Computed values

formula & symmetry & system & method & remark & result & measured \\
\hline
CsIrF$_{6}$ & No. 166 & -0.75% uniaxial strain along [0001] & DFT-r2SCAN & - & a 7.988 angstrom; unit-cell edge length c 7.872 angstrom; ρ 5.029 g/cm3; mean nearest-neighbor separation 2.050 angstrom; shortest Ir nearest-neighbour distance 1.903 angstrom; d$_{max}$ from Ir to its first coordination shell 1.903 angstrom & - \\
Ta$_{2}$AgO$_{6}$ & No. 2 & - & PET-OMat-S (machine-learned potential) & - & lowest zone-center optical phonon frequency (negative if imaginary) 85.72 cm⁻¹ & - \\
MnRh$_{2}$Se$_{4}$ & No. 12 & - & DFT-PBEsol & - & volume 18.5 A^3/atom & - \\
TlNiInF$_{6}$ & No. 149 & on the lattice of TlNiGaF6 & TPSS & - & maximum site-projected spin moment 1.684 μB & - \\
VNi3AlGa & Pmm2 & on the lattice of TaNi3AlGa & DFT (LDA) & - & total magnetic moment per atom 0.00 Bohr magnetons per atom & - \\
TaFe$_{4}$Hg & No. 216 & - & DFT-PBEsol & without LO-TO splitting & ω$_{max}$(Γ) 349 cm⁻¹ & - \\
Y$_{2}$O & No. 164 & on the lattice of Sc2O & WC & - & density of states N(E) averaged over approximately E$_{F}$ ± 0.2 eV 0.912 states/eV per atom; average Fermi velocity 2.464 10⁵ m/s & - \\
Pt$_{2}$NiCu$_{9}$ & No. 65 & - & DFT-r2SCAN & - & formation enthalpy -0.09 eV atom⁻¹ & - \\
Co$_{5}$Mo$_{3}$ & No. 123 & - & DFT-r2SCAN & not the ground state & ρ 9.604 g/cm3; mean nearest-neighbor separation 2.524 angstrom; a 3.047 angstrom; unit-cell edge length c 10.85 angstrom; mean Co-site bond distance (CN = 8) 2.535 angstrom & - \\
NdSF & No. 129 & - & r2SCAN+SOC & - & maximum site-projected spin moment 2.691 μB; largest magnitude of the atomic orbital moment μ$_{L}$ 0.557 μB & - \\
SrAg$_{4}$Zn & No. 187 & +1% biaxial strain in the (0001) plane & HISS & doubtful & density of states N(E) averaged over approximately E$_{F}$ ± 0.2 eV 0.384 states/eV per atom & - \\
ZrCo2Al & Fm-3m & - & rev-vdW-DF2+SOC & - & total magnetic moment per atom 0.24 Bohr magnetons per atom & saturation moment per atom 0.1975 μB \\
FeRh2Ge & Fm-3m & on the lattice of FeCo2Ge & DFT (LDA) & - & total magnetic moment per atom 0.79 Bohr magnetons per atom & unstrained FeRh2Ge (phase not stated): saturation moment per atom 0.547 μB (77 K, in 3 kOe) \\
La$_{2}$Ir$_{5}$PtCd & No. 8 & - & BEEF-vdW & - & volume 20.1 A^3/atom & - \\
CsRb$_{3}$Cd$_{4}$O$_{2}$Se$_{4}$ & No. 1 & - & DFT-HSE06 & doubtful: it includes the strain energy of another functional's geometry & formation enthalpy -1.08 eV atom⁻¹ & - \\
C$_{5}$H$_{4}$N$_{2}$O$_{3}$S$_{2}$ & No. 2 & - & r2SCAN0 & - & calculated minimum vertical band gap 4.309 eV & - \\
CsSiN & No. 129 & - & r2SCAN+SOC & doubtful: the cells may differ in a second way, such as a distortion that only some of them made, so their differences needn't come from the stated change & electron effective mass 4.60 m₀ & - \\
HfSiO4 & I41/amd & -0.5% uniaxial strain along [001] & GLLB-SC & - & calculated minimum vertical band gap 9.106 eV & - \\
MgHgZn$_{2}$O$_{4}$ & No. 121 & - & MACE-MPA-0 (machine-learned potential) & - & lowest zone-center optical phonon frequency (negative if imaginary) 75.32 cm⁻¹ & - \\
CsZnP & P-6m2 & - & DFT (LDA) & - & lowest zone-center optical phonon frequency (negative if imaginary) 71.62 cm⁻¹ & - \\
C$_{7}$H$_{13}$ClN$_{2}$O$_{5}$ & No. 14 & +3.6% shear strain between [001] and [010] & PBE0 & doubtful: the cell may not be fully relaxed & calculated bandgap 6.91 eV & - \\
Mg2CdHg2Te5 & C222 & - & DFT-HSE06 & - & formation enthalpy -0.64 eV atom⁻¹ & - \\
InNi$_{4}$Ga$_{3}$ & No. 166 & +1.5% uniaxial strain along [11-20] & DFT-PBEsol & - & volume 12.8 A^3/atom & - \\
CuZn2AlTe4 & Fmm2 & - & DFT-HSE06 & - & a 8.648 angstrom; b lattice parameter 8.652 angstrom; unit-cell edge length c 12.16 angstrom; ρ 5.343 g/cm3; mean nearest-neighbor separation 2.628 angstrom & - \\
W3Ir2Ni & P4/mmm & - & DFT-r2SCAN & - & C$_{33}$ 492.6 GPa; C$_{44}$ 209.3 GPa; ν$_{H}$ 0.285; polycrystalline longitudinal sound velocity 5.342 km/s; v$_{t}$ (polycrystal) 2.928 km/s; elastic Debye temperature θ$_{D}$ 400.2 K & - \\
LaIr$_{2}$Sn$_{2}$ & No. 139 & - & DFT-HSE06 & - & calculated bandgap 0.00 eV & - \\
Ir$_{2}$Co$_{5}$ & No. 166 & +1.5% biaxial strain in the (0001) plane & EV93 & - & total magnetic moment per atom 1.40 Bohr magnetons per atom & - \\
NiCu$_{3}$Al$_{3}$ & No. 160 & - & PET-OMat-S (machine-learned potential) & - & polycrystalline shear modulus in the Voigt-Reuss-Hill approximation 42.21 GPa; aggregate Young's modulus Y (VRH) 113.3 GPa; C$_{11}$ 174.9 GPa; C$_{12}$ 100.9 GPa; C$_{13}$ 67.91 GPa; C$_{33}$ 260.7 GPa & - \\
Pd7Cu & I4/mmm & - & SevenNet-l3i5 (machine-learned potential) & - & C$_{44}$ 81.74 GPa; ν$_{H}$ 0.356; polycrystalline longitudinal sound velocity 4.493 km/s; v$_{t}$ (polycrystal) 2.124 km/s; elastic Debye temperature θ$_{D}$ 288.1 K & - \\
orthorhombic iron tetraboride & - & +3% uniaxial strain along [010], other dimensions held & MS2 & - & density of states N(E) averaged over approximately E$_{F}$ ± 0.2 eV 0.291 states/eV per atom & - \\
CdMg$_{4}$SeTe$_{4}$ & No. 44 & - & DFT-r2SCAN & - & electron effective mass 0.21 m₀ & - \\
IrNi$_{3}$SiGe & No. 187 & - & DFT-r2SCAN & - & ρ 10.66 g/cm3; mean nearest-neighbor separation 2.358 angstrom; a 4.059 angstrom; unit-cell edge length c 5.122 angstrom; mean Ir-site bond distance (CN = 11) 2.585 angstrom & - \\